Q: What does DFT-PBE give for ScAlO3 (scandium aluminate) in #8 (-2% biaxial strain in the (100) plane)?
A: The volume per atom is 11.2 Å3/atom.
Experimentally, unstrained ScAlO3 (Pnma) has a volume of 9.30 Å³/atom (293 K, diffraction).

Task: estimate the DFT-PBE result for a 2D sheet of TaMoS4 (tantalum molybdenum sulfide) (+1.5% biaxial strain in its plane).
Answer: workfunction 6.01 eV

Task: estimate the BLYP result for intermetallic ScZrMo4 in #216 (at 10 GPa).
Answer: electronic density of states near the Fermi level (within about 0.2 eV) 0.662 states/eV per atom

Task: estimate the DFT-PBEsol result for ZrWTe8 in P422 (+3.6% biaxial strain in the (001) plane, other dimensions held).
Answer: strain energy 21.14 meV atom⁻¹ and average in-plane stress (tensile positive) 2.972 GPa

Task: estimate the MACE-MPA-0 (machine-learned potential) result for NbMoN2 (niobium molybdenum nitride) in #194 (+2.4% uniaxial strain along [0001]).
Answer: strain energy 14.18 meV atom⁻¹ and σ_uniaxial (tensile > 0) 18.32 GPa

Q: What does DFT-r2SCAN give for NbY2Te2S in #164?
A: The density is 6.372 g/cc, the avg. NN distance r_NN is 2.796 Å, the lattice parameter a is 3.952 Å, the lattice parameter c is 10.75 Å and the mean distance d_avg of the 6 nearest atoms from the Nb site is 2.877 Å.

Task: estimate the DFT-r2SCAN result for a 2D sheet of SnGeBi4Te8 (+3.6% biaxial strain in its plane).
Answer: avg. NN distance r_NN 3.083 Å, z_max − z_min of the atomic positions 10.77 Å, smallest first-neighbour distance of germanium 3.070 Å and maximum first-shell bond length around germanium 3.085 Å

Q: What does DFT (LDA) give for CoCu2Al in P4/mmm?
A: The magnetic moment per atom is 0.29 μ_B/atom.